PBEsol gives chalcopyrite lithium gallium ditelluride an a-axis length of 6.314 Å and a cell parameter along the c axis of 11.786 Å. When LiGaTe2 (I-42d) is measured, a = 6.338, c = 11.701 Å (chalcopyrite, 300 K, powder XRD).
revPBE+D3 predicts that orthorhombic Pd<sub>2</sub>Ga [Pnma] has an a-axis length of 5.422 Å, a unit-cell edge length b of 4.051 Å and a cell parameter along the c axis of 7.744 Å. As measured, it has a = 5.493, b = 4.064, c = 7.814 Å (diffraction, on the paper's own axes).
rev-vdW-DF2 predicts that wurtzite-stannite Cu<sub>2</sub>MgSiS<sub>4</sub> has an a-axis length of 7.566 Å, a unit-cell edge length b of 6.420 Å and a cell parameter along the c axis of 6.195 Å. When it is measured, a = 7.563, b = 6.448, c = 6.179 Å (293 K, diffraction, on the paper's own axes).
r2SCAN-L gives orthorhombic MoPt [Pmma] an a-axis length of 4.501 Å, a unit-cell edge length b of 2.750 Å and a cell parameter along the c axis of 4.973 Å. In the lab, it shows a = 4.475, b = 2.729, c = 4.914 Å (on the paper's own axes).
vdW-DF2 predicts that vacancy-ordered double perovskite cesium hexabromostannate(IV) has an a-axis length of 11.170 Å. As measured, Cs2SnBr6 (Fm-3m) has a = 10.79 Å (J1_1 (K2PtCl6 type), diffraction).
MS2 gives Li2WO3(TeO3) [P21/c] an a-axis length of 5.359 Å, a unit-cell edge length b of 12.921 Å, a cell parameter along the c axis of 8.495 Å and a lattice angle β of 125.07 deg.
MS2 gives ICl [P21/c] (remark: it relaxed far from the starting structure) an a-axis length of 12.915 Å, a unit-cell edge length b of 4.562 Å, a cell parameter along the c axis of 11.776 Å and a lattice angle β of 113.72 deg.
PBEsol predicts that FeSi-type manganese silicide has an a-axis length of 4.470 Å. Measurements on it find a = 4.558 Å (cubic B20, X-ray diffraction).
revPBE predicts that bismoclite (bismuthyl chloride) (remark: it relaxed far from the starting structure) has an a-axis length of 3.925 Å and a cell parameter along the c axis of 10.138 Å. Experiment gives it a = 3.883, c = 7.347 Å (tetragonal).
r2SCAN+rVV10 predicts that tetragonal BaNd<sub>2</sub>CuO<sub>5</sub> [P4/mbm] has an a-axis length of 6.694 Å and a cell parameter along the c axis of 5.803 Å. In the lab, BaNd2CuO5 (P4/mbm) shows a = 6.703, c = 5.819 Å (diffraction).
LDA predicts that bismuthinite (bismuth trisulfide) [Pnma] has an a-axis length of 11.012 Å, a unit-cell edge length b of 3.940 Å and a cell parameter along the c axis of 10.833 Å. When Bi2S3 (Pnma) is measured, a = 11.322 Å (powder X-ray diffraction, on the paper's own axes).
B3LYP gives tetragonal Ba<sub>9</sub>SrTi<sub>10</sub>O<sub>30</sub> [P4] an a-axis length of 8.837 Å and a cell parameter along the c axis of 8.655 Å.
SCAN predicts that Zn2Mo3O8 [P63mc] has an a-axis length of 5.755 Å and a cell parameter along the c axis of 9.897 Å. In the lab, it shows a = 5.773, c = 9.912 Å (18 K, diffraction).
optB88-vdW gives PrFe4P12 [Im-3] an a-axis length of 7.862 Å. Experimentally, it has a = 7.815 Å (X-ray diffraction).
B3LYP gives B2 YAu [Pm-3m] an a-axis length of 3.637 Å. In the lab, it shows a = 3.559 Å (CsCl type, 298 K).
optB86b-vdW predicts that zinc-blende magnesium monosulfide has an a-axis length of 5.670 Å. Experiment gives MgS (F-43m) a = 5.62 Å (zincblende).
PBEsol gives orthorhombic lanthanum(III) sulfide [Pnma] an a-axis length of 7.489 Å, a unit-cell edge length b of 4.118 Å and a cell parameter along the c axis of 15.638 Å. Experiment gives it a = 7.66, b = 4.22, c = 15.95 Å (diffraction, on the paper's own axes).
PBE0 gives orthorhombic lithium metagermanate [Cmc2<sub>1</sub>] an a-axis length of 9.601 Å, a unit-cell edge length b of 5.461 Å and a cell parameter along the c axis of 4.859 Å. In experiments on Li2GeO3 (Cmc21), a = 9.634, b = 5.481, c = 4.843 Å (diffraction, on the paper's own axes).
HSEsol predicts that monoclinic caesium bismuth telluride [C2/m] has an a-axis length of 51.570 Å, a unit-cell edge length b of 4.361 Å, a cell parameter along the c axis of 14.404 Å and a lattice angle β of 100.88 deg. As measured, it has a = 51.92, b = 4.402, c = 14.512 Å (single crystal, 293 K, single-crystal X-ray diffraction, on the paper's own axes).
AM05 gives D023 hafnium trialuminide an a-axis length of 3.967 Å and a cell parameter along the c axis of 17.024 Å. As measured, HfAl3 (I4/mmm) has a = 3.98 Å (ZrAl3 type (DO23), slightly Al-rich).
r2SCAN+rVV10 gives orthorhombic LaScO3 [Pnma] an a-axis length of 5.776 Å, a unit-cell edge length b of 8.072 Å and a cell parameter along the c axis of 5.666 Å. As measured, it has a = 5.794, b = 8.095, c = 5.678 Å (295 K, on the paper's own axes).
BLYP gives CsCdInTe3 [C2/c] an a-axis length of 13.243 Å, a unit-cell edge length b of 13.242 Å, a cell parameter along the c axis of 25.419 Å and a lattice angle β of 97.48 deg.
PBE+D3 gives hexagonal PtPb [P6<sub>3</sub>/mmc] an a-axis length of 4.313 Å and a cell parameter along the c axis of 5.508 Å. In experiments on it, a = 4.26, c = 5.47 Å (B8_1).
rev-vdW-DF2 predicts that cubic Li<sub>2</sub>Pt<sub>3</sub>B [P4<sub>3</sub>32] has an a-axis length of 6.806 Å. In experiments on it, a = 6.755 Å (diffraction).